DFT results

phosphorus(III) oxide (P₂O₃) (Cmc2₁) by r²SCAN → volume 16 Å^3/atom; vs experimental value: P2O3 (P21/m): volume = 16.60 Å³/atom (diffraction)